Task: estimate the optB88-vdW result for a 2D slab of trigonal HfTe₂ (space group P3̄m1) (4-layer-thick film).
Answer: work function 5.0 eV

Task: estimate the PBEsol result for orthorhombic K₂AuAs (space group Cmcm) (remark: doubtful).
Answer: static dielectric constant 13

Task: estimate the RPBE result for cubic GeS (space group Fm3̄m).
Answer: volume 21 Å³/atom
Measurements on GeS (Pnma) find a volume of 20.48 Å³/atom (diffraction).

Q: What does MACE-MPA-0 (machine-learned potential) give for HfSnSiGeO8 (space group I-4m2)?
A: The formation energy is -2.5 eV/atom.